crystal  symmetry  case  theory  result  measured
Sc2TiRh3  P4/mmm  -  r2SCAN  lattice constant a 3.134 Å; lattice constant c 9.766 Å; density 7.728 g/cm³; mean distance to the nearest neighbour 2.715 Å  -
B4N3P  Cm  -1% biaxial strain in the (001) plane  r2SCAN  lattice constant a 8.999 Å; lattice constant b 2.701 Å; lattice constant c 4.794 Å; density 3.364 g/cm³; mean distance to the nearest neighbour 1.612 Å; shortest distance from N to its first shell of neighbours 1.555 Å  -
HfSnPtSe6  R3  at 1.5 GPa  r2SCAN+D3(BJ)  lattice constant a 6.437 Å; lattice constant c 17.83 Å; density 7.520 g/cm³; mean distance to the nearest neighbour 2.560 Å; shortest distance from Hf to its first shell of neighbours 2.670 Å; longest distance from Hf to its first shell of neighbours 2.683 Å  -
Sr4Te3  R-3m  external pressure of 1.5 GPa  r2SCAN  lattice constant a 4.593 Å; lattice constant c 45.34 Å; density 4.410 g/cm³; mean distance to the nearest neighbour 3.286 Å; shortest distance from Te to its first shell of neighbours 3.281 Å; longest distance from Te to its first shell of neighbours 3.298 Å  -
Sc2ZnAl  P4/mmm  -  r2SCAN  lattice constant a 3.333 Å; lattice constant c 6.789 Å; density 4.013 g/cm³; mean distance to the nearest neighbour 2.888 Å; shortest distance from Zn to its first shell of neighbours 2.872 Å; longest distance from Zn to its first shell of neighbours 2.872 Å  -
PtPd2  I4/mmm  -  r2SCAN  lattice constant a 2.771 Å; lattice constant c 11.78 Å; density 14.99 g/cm³; mean distance to the nearest neighbour 2.769 Å  -
Mg2Cd2STe3  Cm  ε_biax = -1.2% in the (001) plane  r2SCAN  lattice constant a 14.68 Å; lattice constant b 4.413 Å; lattice constant c 7.824 Å; density 4.572 g/cm³; mean distance to the nearest neighbour 2.652 Å; shortest distance from S to its first shell of neighbours 2.528 Å  -
SnGeSi4  P3m1  -  r2SCAN  lattice constant a 4.002 Å; lattice constant c 9.847 Å; density 3.693 g/cm³; mean distance to the nearest neighbour 2.410 Å; shortest distance from Ge to its first shell of neighbours 2.412 Å; longest distance from Ge to its first shell of neighbours 2.438 Å  -
BaSrLaTaO6  Cm  -  HSE06  lattice constant a 10.34 Å; lattice constant b 6.038 Å; lattice constant c 6.074 Å; density 6.819 g/cm³; mean distance to the nearest neighbour 2.153 Å; β of the conventional cell 124.6 °  -
Ta2NbAl9  Fmmm  -  r2SCAN  lattice constant a 5.424 Å; lattice constant b 8.529 Å; lattice constant c 16.27 Å; density 6.157 g/cm³; mean distance to the nearest neighbour 2.709 Å  -
Ba3SiO  Imma  external pressure of 3 GPa  r2SCAN  lattice constant a 7.401 Å; lattice constant b 10.51 Å; lattice constant c 7.445 Å; density 5.231 g/cm³; mean distance to the nearest neighbour 2.775 Å; shortest distance from O to its first shell of neighbours 2.658 Å  -
Mg2SnSiAs4  I-4  -  r2SCAN  lattice constant a 5.994 Å; lattice constant c 11.35 Å; density 4.034 g/cm³; mean distance to the nearest neighbour 2.457 Å  -
SnZrCl6  R-3  -  r2SCAN  lattice constant a 6.541 Å; lattice constant c 18.17 Å; density 3.128 g/cm³; mean distance to the nearest neighbour 2.525 Å  -
BaCaPH  P63mc  -  r2SCAN  lattice constant a 4.779 Å; lattice constant c 10.87 Å; density 3.232 g/cm³; mean distance to the nearest neighbour 2.554 Å  -
atokite (Pd3Sn)  -  -  r2SCAN  lattice constant a 4.001 Å; density 11.36 g/cm³; mean distance to the nearest neighbour 2.829 Å; shortest distance from Pd to its first shell of neighbours 2.829 Å; longest distance from Pd to its first shell of neighbours 2.829 Å  a = 3.97 Å (cubic (fcc))
BaAg2TiF8  P2/m  external pressure of 2 GPa  r2SCAN  lattice constant a 4.453 Å; lattice constant b 7.591 Å; lattice constant c 5.365 Å; density 5.128 g/cm³; mean distance to the nearest neighbour 2.092 Å; shortest distance from Ba to its first shell of neighbours 2.609 Å  -
hafnium trisulfide  P21/m  uniaxial strain ε = +1% along [100]  HSE06+D3  lattice constant a 5.130 Å; lattice constant b 3.573 Å; lattice constant c 9.111 Å; density 5.501 g/cm³; mean distance to the nearest neighbour 2.311 Å; shortest distance from S to its first shell of neighbours 2.056 Å  HfS3 (monoclinic ZrSe3-type, P21/m): a = 5.114, b = 3.608, c = 8.974 Å (powder XRD, on the paper's own axes); unstrained HfS3 (P21/m): density = 5.7 g/cm³
Co3PtNi2  P3m1  -  r2SCAN  lattice constant a 2.567 Å; lattice constant c 12.31 Å; density 11.56 g/cm³; mean distance to the nearest neighbour 2.470 Å  -
AgAl3  Pmmn  -  r2SCAN  lattice constant a 2.894 Å; lattice constant b 3.997 Å; lattice constant c 11.19 Å; density 4.845 g/cm³; mean distance to the nearest neighbour 2.768 Å  -
Co2Ni2GeSi  P4mm  -  PBEsol  lattice constant a 3.387 Å; lattice constant c 5.923 Å; density 8.212 g/cm³; mean distance to the nearest neighbour 2.255 Å  -
MgLa2TiO6  C2/m  -  HSE06  lattice constant a 9.610 Å; lattice constant b 5.524 Å; lattice constant c 5.576 Å; density 6.130 g/cm³; mean distance to the nearest neighbour 2.042 Å; β of the conventional cell 125.3 °  -
Ga2BP3  P3m1  uniaxial strain ε = +2.4% along [0001]  r2SCAN  lattice constant a 3.632 Å; lattice constant c 9.247 Å; density 3.823 g/cm³; mean distance to the nearest neighbour 2.174 Å; shortest distance from P to its first shell of neighbours 1.985 Å; longest distance from P to its first shell of neighbours 2.392 Å  -
TaNbP2  Pmm2  -  r2SCAN  lattice constant a 3.331 Å; lattice constant b 3.331 Å; lattice constant c 11.43 Å; density 8.796 g/cm³; mean distance to the nearest neighbour 2.532 Å  -
La2CuSbS5  Ima2  -  HSE06  lattice constant a 13.28 Å; lattice constant b 7.574 Å; lattice constant c 7.695 Å; density 5.351 g/cm³; mean distance to the nearest neighbour 2.492 Å  a = 13.401, b = 7.592, c = 7.598 Å (single crystal, single-crystal X-ray diffraction, on the paper's own axes)